* Zn2Sc2O5 (R3m): r²SCAN, quasi-harmonic to first order αV/3 at 300 K (r2SCAN) 5.8 10⁻⁶/K, linear thermal expansivity α averaged from 300 K to 1000 K using the r2SCAN meta-GGA 7.3 10⁻⁶/K, r2SCAN Grüneisen parameter γ at 300 K 1.03, isochoric temperature derivative of pressure at 300 K from r2SCAN 2.74 MPa/K
* CaPd3O6 (Cmmm): r²SCAN, quasi-harmonic to first order αV/3 at 300 K (r2SCAN) 6.4 10⁻⁶/K, linear thermal expansivity α averaged from 300 K to 1000 K using the r2SCAN meta-GGA 8.2 10⁻⁶/K, r2SCAN Grüneisen parameter γ at 300 K 1.29, isochoric temperature derivative of pressure at 300 K from r2SCAN 3.41 MPa/K
* Sc9Al3O2 (P-3m1): r²SCAN, quasi-harmonic to first order αV/3 at 300 K (r2SCAN) 10.5 10⁻⁶/K, linear thermal expansivity α averaged from 300 K to 1000 K using the r2SCAN meta-GGA 11.6 10⁻⁶/K, r2SCAN Grüneisen parameter γ at 300 K 1.37, isochoric temperature derivative of pressure at 300 K from r2SCAN 2.82 MPa/K
* nickel sulphide (Fm-3m): r²SCAN, quasi-harmonic to first order αV/3 at 300 K (r2SCAN) 12.9 10⁻⁶/K, linear thermal expansivity α averaged from 300 K to 1000 K using the r2SCAN meta-GGA 13.4 10⁻⁶/K, r2SCAN Grüneisen parameter γ at 300 K 1.51, isochoric temperature derivative of pressure at 300 K from r2SCAN 4.12 MPa/K [experimental value: NiS (R3m): linear thermal expansion coefficient = 14.5 10⁻⁶/K (295 K)]
* Mn3B4 (Immm): r²SCAN, quasi-harmonic to first order αV/3 at 300 K (r2SCAN) 7.3 10⁻⁶/K, linear thermal expansivity α averaged from 300 K to 1000 K using the r2SCAN meta-GGA 9.4 10⁻⁶/K, r2SCAN Grüneisen parameter γ at 300 K 1.41, isochoric temperature derivative of pressure at 300 K from r2SCAN 4.92 MPa/K
* 2H-copper scandium oxide: r²SCAN, quasi-harmonic to first order αV/3 at 300 K (r2SCAN) 3.9 10⁻⁶/K, linear thermal expansivity α averaged from 300 K to 1000 K using the r2SCAN meta-GGA 5.3 10⁻⁶/K, r2SCAN Grüneisen parameter γ at 300 K 0.64, isochoric temperature derivative of pressure at 300 K from r2SCAN 1.62 MPa/K
* wurtzite beryllium telluride: r²SCAN, quasi-harmonic to first order αV/3 at 300 K (r2SCAN) 8.3 10⁻⁶/K, linear thermal expansivity α averaged from 300 K to 1000 K using the r2SCAN meta-GGA 10.0 10⁻⁶/K, r2SCAN Grüneisen parameter γ at 300 K 0.95, isochoric temperature derivative of pressure at 300 K from r2SCAN 1.43 MPa/K [experimental value: BeTe (zinc blende, F-43m): linear thermal expansion coefficient = 7.66 10⁻⁶/K (300 K)]
* EuCuIn4 (Cmcm): r²SCAN, quasi-harmonic to first order αV/3 at 300 K (r2SCAN) 20.7 10⁻⁶/K, r2SCAN Grüneisen parameter γ at 300 K 1.92, isochoric temperature derivative of pressure at 300 K from r2SCAN 3.34 MPa/K
* BeB2S4 (I-4): r²SCAN, quasi-harmonic to first order αV/3 at 300 K (r2SCAN) 6.0 10⁻⁶/K, linear thermal expansivity α averaged from 300 K to 1000 K using the r2SCAN meta-GGA 8.0 10⁻⁶/K, r2SCAN Grüneisen parameter γ at 300 K 0.83, isochoric temperature derivative of pressure at 300 K from r2SCAN 1.69 MPa/K, linear thermal expansion coefficient along the a axis at 300 K (r2SCAN) 7.3 10⁻⁶/K, r2SCAN lattice thermal expansion coefficient (1/b)(db/dT) at 300 K 7.3 10⁻⁶/K
* Dy3Mg13 (Pm-3m): r²SCAN, quasi-harmonic to first order αV/3 at 300 K (r2SCAN) 18.4 10⁻⁶/K, r2SCAN Grüneisen parameter γ at 300 K 1.39, isochoric temperature derivative of pressure at 300 K from r2SCAN 2.27 MPa/K
* CaPt3O6 (C2/m): r²SCAN, quasi-harmonic to first order αV/3 at 300 K (r2SCAN) 6.5 10⁻⁶/K, linear thermal expansivity α averaged from 300 K to 1000 K using the r2SCAN meta-GGA 7.8 10⁻⁶/K, r2SCAN Grüneisen parameter γ at 300 K 0.77, isochoric temperature derivative of pressure at 300 K from r2SCAN 1.67 MPa/K
* Mg2SiO4 (R-3): r²SCAN, quasi-harmonic to first order αV/3 at 300 K (r2SCAN) 1.1 10⁻⁶/K, linear thermal expansivity α averaged from 300 K to 1000 K using the r2SCAN meta-GGA 2.8 10⁻⁶/K, r2SCAN Grüneisen parameter γ at 300 K 0.16, isochoric temperature derivative of pressure at 300 K from r2SCAN 0.36 MPa/K [experimental value: Mg2SiO4 (Pnma): Grüneisen parameter = 1.16 (thermodynamic gamma); Mg2SiO4 (forsterite, Pnma): linear thermal expansion coefficient = 9.8 10⁻⁶/K (ceramic)]